Calculated properties

When a film with its surfaces parallel to the (001) planes of magnesia (thickness ≈ 8 Å) is calculated with DFT-LDA, the electron affinity is 1.79 eV.
We ran PBE+D3(BJ) on a 2D sheet of monoclinic Hf2S3Se3Sn (Cm) (2 ML) and found that its electron affinity is 5.52 eV.
As measured, WO3 (P21/c) has an electron affinity of 6.4 eV. We ran HSE06 hybrid DFT on α-tungstic oxide(100) surface (P4/ncc) (13.4 Å thick) and found that its electron affinity is 7.56 eV.
When monoclinic ordered CdSe0.25Te0.75(010) surface (Cm) (9.2 Å thick) is calculated with r2SCAN+D3(BJ), the electron affinity is 3.90 eV.
Measurements on WS2 (R3m) find an electron affinity of 3.62 eV (film, 1 layer, inverse photoemission with UPS). When a 2D sheet of 2H-tungsten disulphide (P63/mmc) (5 ML) is calculated with HSE06@PBE, the electron affinity is 3.74 eV.
When rhombohedral CuInSTe(11-20) surface (R3m) (4.2 Å thick) is calculated with DFT (PBEsol), the electron affinity is 3.99 eV.
When the (100) surface of CsSrBr3 (Pnma) (8.4 Å film) is calculated with rSCAN, the electron affinity is 2.06 eV.
When trigonal GeMg2Se3(11-20) surface (P-3m1) (7.9 Å thick) is calculated with rSCAN, the electron affinity is 3.62 eV.
When trigonal ordered In0.75Al0.25N(11-20) surface (P3m1) (5.1 Å thick) is calculated with DFT (PBEsol), the electron affinity is 4.73 eV.
We ran DFT-LDA on a 2D sheet of triclinic Br2NbSSe (P-1) (1L) and found that its electron affinity is 3.88 eV.
When orthorhombic calcium orthostannate(100) surface (Pbam) (8.6 Å thick) is calculated with r2SCAN meta-GGA, the electron affinity is 3.74 eV.
Experiment gives SiO2 (amorphous) an electron affinity of 0.9 eV (298 K). When the (0001) surface of α-quartz SiO2 (P3221) (9.1 Å film) is calculated with PBE+D3(BJ), the electron affinity is 4.56 eV.
We ran DFT (PBEsol) on orthorhombic F3ISn2(110) surface (Cmcm) (12.2 Å thick) and found that its electron affinity is 2.73 eV.
We ran DFT (PBEsol) on monoclinic lutetium tantalate(001) surface (P2/c) (10.5 Å thick) and found that its electron affinity is 3.08 eV.
In experiments on the (110) surface of ZnS (F-43m), the electron affinity is 3.8 eV ((110) face, photoemission ionisation energy minus band gap). We ran HSE06@PBE on the (110) surface of zinc-blende ZnS (F-43m) (3.9 Å film) and found that its electron affinity is 3.06 eV.
We ran DFT-LDA on a 2D sheet of tetragonal BiFS2Sr (P4/nmm) (1L) and found that its electron affinity is 4.68 eV.